Calculated properties

Within DFT-PBEsol, Sr2Pt2In in C2/c is found to have an average volume per atom of 24.5 A^3/atom. Measurements on it find a volume of 24.86 Å³/atom (diffraction).

ordered Cd0.5Zn0.5O in Cmc21 was studied in r2SCAN+D3(BJ), where its average volume per atom equals 12.8 A^3/atom.